First-principles data

| Crystal | Space group | System | measured | Functional | Remark | Result |
|---|---|---|---|---|---|---|
| NaAgGeSeS2 | Cc | - | - | r2SCAN+rVV10 | - | shear modulus of elasticity 14 GPa; Young's modulus 38 GPa |
| orthorhombic La<sub>6</sub>Cu<sub>5</sub>Sb<sub>8</sub> | P222<sub>1</sub> | (211)-oriented surface | - | r²SCAN | - | surface formation energy 0.9 J m⁻² |
| orthorhombic ZnSb<sub>2</sub>O<sub>4</sub> | Pbcn | - | - | r2SCAN+rVV10 | - | computed band gap E<sub>g</sub> 2.8 eV |
| trigonal Hf<sub>4</sub>CdB<sub>6</sub>Bi | P3m1 | - | - | PBEsol | - | calculated density 11.50 g cm⁻³; ΔE vs. competing phases 57 meV/atom; D(E<sub>F</sub>) 0.37 per eV per atom |
| triclinic Tb<sub>6</sub>NiBr<sub>10</sub> | P-1 | - | - | HSE06 | 4f levels left out | computed direct band gap 0.89 eV; computed band-gap energy (incl. SOC) 0.79 eV |
| orthorhombic SrTi<sub>2</sub>O<sub>5</sub> | Cmcm | - | SrTi2O5 (Cmm2): volume = 24.65 Å³/atom (diffraction) | HSE06 | - | mean atomic volume 16 Å³ per atom |
| Pb2ZnSeF4 | Imm2 | - | - | r²SCAN | - | ΔE<sub>f</sub> -2.1 eV/atom |
| monoclinic AcCoAl | C2/m | (001)-oriented surface, NSP calculation | - | r²SCAN | - | surface formation energy 0.8 J m⁻² |